1. hexagonal EuCuP [No. 194]: DFT (LDA) net moment 2.32 μB/atom
2. tetragonal Tl$_2$Ba$_2$CuO$_6$ (Tl-2201) [No. 139]: DFT (r2SCAN) density of states within about 0.4 eV of the Fermi level 0.115 states/eV per atom
3. BC8 silicon: PW91 volume 18.5 Å³/atom; vs experimental value: volume 18.26 Å³/atom (diffraction)
4. orthorhombic MnFePt$_3$Ni$_3$ [No. 25]: LAK net moment 1.34 μB/atom
5. rhombohedral Sr$_3$CoIrO$_6$ [No. 167], (0001) biaxial strain, ε = +4.5%: DFT (PBEsol) strain normal to the (0001) plane -2.343 %
6. tetragonal LaCuAl$_3$ [No. 107]: DFT (LDA) calculated band gap 0.00 eV
7. tetragonal LiIn [No. 123]: DFT (PBEsol) volume 18.7 Å³/atom; vs experimental value: LiIn (Fd-3m): volume 19.53 Å³/atom (diffraction)
8. γ-silver sulfide iodide: PET-MAD-S 1.6 (machine-learned potential) elastic constant C44 9.13 GPa, Poisson's ratio (Hill average) 0.387, longitudinal speed of sound in a polycrystal 2.841 km/s, transverse speed of sound in a polycrystal 1.219 km/s, elastic Debye temperature 142.2 K
9. SrPbNd4O8 [Amm2]: DFT (PBE) volume 16.8 Å³/atom
10. hexagonal ordered W$_{0.5}$Mo$_{0.5}$Se$_2$ [No. 187], (0001) biaxial strain, ε = +1.5%: TASK calculated band gap 0.94 eV; vs experimental value: W0.5Mo0.5Se2 (monolayer, P63/mmc): optical gap 1.65 eV (monolayer, 12 K, photoluminescence)
11. cubic perovskite strontium titanate, under an applied pressure of 4.5 GPa: rigid-ion Morse (force field) bulk modulus 190 GPa; vs experimental value: SrTiO3 (perovskite, cubic, Pm-3m) at ambient pressure: bulk modulus 174.1 GPa (298 K, adiabatic, from single-crystal elastic constants, ultrasonic pulse)
12. trigonal ordered ZnS$_{0.25}$Se$_{0.5}$Te$_{0.25}$ [No. 156]: HSE03 calculated band gap 1.24 eV
13. rhombohedral ZnPbPAs [No. 160], using the ZnSnPAs cell parameters: WC density of states within about 0.2 eV of the Fermi level 0.159 states/eV per atom, mean Fermi velocity 4.991 10⁵ m/s
14. hexagonal ordered Na$_{0.5}$Li$_{0.5}$Se [No. 187]: LAK (remark: doubtful: it includes the strain energy of another functional's geometry) energy relative to the P63/mmc order -14.40 meV/atom
15. trigonal Ga$_5$InN$_6$ [No. 156], (0001) biaxial strain, ε = +1%: r2SCAN+rVV10 hole mass (harmonic mean over directions) 0.595 m_e, energy relative to the unstrained cell 2.912 meV/atom, mean in-plane stress, positive in tension 3.839 GPa
16. monoclinic Cu$_2$CoSnTe$_4$ [No. 5]: DFT (PBEsol) net moment 0.00 μB/atom
17. orthorhombic WRuO$_4$ [No. 47]: DFT (PBE) density 8.709 g/cm³, mean distance to the nearest neighbour 1.970 Å, lattice constant a 2.814 Å, lattice constant b 6.876 Å, lattice constant c 6.877 Å, mean distance from the Ru site to its 6 nearest neighbours 2.028 Å
18. 51R-SiC [R3m]: DFT (r2SCAN) lattice constant a 3.078 Å, lattice constant c 128.4 Å, density 3.225 g/cm³, mean distance to the nearest neighbour 1.884 Å, shortest distance from Si to another atom 1.883 Å; vs experimental value: a = 3.073 Å (51R(1)), density 3.218 g/cm³ (51R, 300 K)
19. tetragonal TiTaC$_2$ [No. 123]: DFT (PBEsol) (remark: without LO-TO splitting) top optical phonon 643 cm-1
20. Sb₂SSeTe [R3m], -0.75% biaxial strain in the (0001) plane: r2SCAN+rVV10 volume 27.7 Å³/atom
21. YLuP4C4 [P4/m]: DFT (r2SCAN) density 4.653 g/cm³, mean distance to the nearest neighbour 1.918 Å, lattice constant a 6.655 Å, lattice constant c 3.511 Å, mean distance from the P site to its 3 nearest neighbours 2.117 Å
22. tetragonal Pb$_2$ScTaO$_6$ (lead scandium tantalate) [No. 123], using the Ba$_2$ScTaO$_6$ cell parameters: DFT (LDA) mean distance to the nearest neighbour 2.149 Å, mean distance from the Pb site to its 12 nearest neighbours 2.896 Å
23. cubic Hf$_3$N$_4$ (hafnium(IV) nitride) [No. 220], (001) biaxial strain, ε = +2.4%: HSE06@PBE calculated smallest direct gap 3.023 eV; vs experimental value: unstrained Hf3N4 (cubic Th3P4 type, I-43d): band gap 1.8 eV (nearly direct; spectroscopy combined with theory, soft X-ray spectroscopy)
24. orthorhombic KLiMn$_3$O$_7$ [No. 69]: DFT (r2SCAN) net moment 0.75 μB/atom
25. tetragonal InH$_2$F [No. 123]: PET-MAD-S 1.6 (machine-learned potential) lowest optical phonon at the zone centre (negative if imaginary) 79.96 cm⁻¹
26. cubic Ca$_3$SbN [No. 221], +2% axial strain in the [110] direction: DFT (PBE) lowest optical phonon at the zone centre (negative if imaginary) 94.57 cm⁻¹
27. alpha-molybdenum disilicide, -2.4% axial strain in the [001] direction: PET-MAD-S 1.6 (machine-learned potential) (remark: without LO-TO splitting) top optical phonon 462 cm-1; vs experimental value: unstrained MoSi2 (I4/mmm): highest zone-centre phonon 440 cm⁻¹ (Raman scattering)
28. Sb2POCl [P4/nmm]: DFT (PBEsol) energy of formation -0.65 eV/atom
29. rhombohedral LiVSe$_2$ [No. 166], under an applied pressure of 4 GPa: DFT (PBEsol) change in volume -6.038 %
30. monoclinic CaLa$_2$TiO$_6$ [No. 14]: DFT (PBEsol) energy of formation -3.41 eV/atom
31. α-WB [I41/amd], -3% uniaxial strain along [110]: SevenNet-0 (machine-learned potential) energy relative to the unstrained cell 3.009 meV/atom, uniaxial stress, positive in tension -3.387 GPa
32. cubic CeVO$_3$ (cerium(III) vanadium(III) oxide) [No. 221]: DFT (PBEsol) volume 11.1 Å³/atom; vs experimental value: volume 11.86 Å³/atom (diffraction)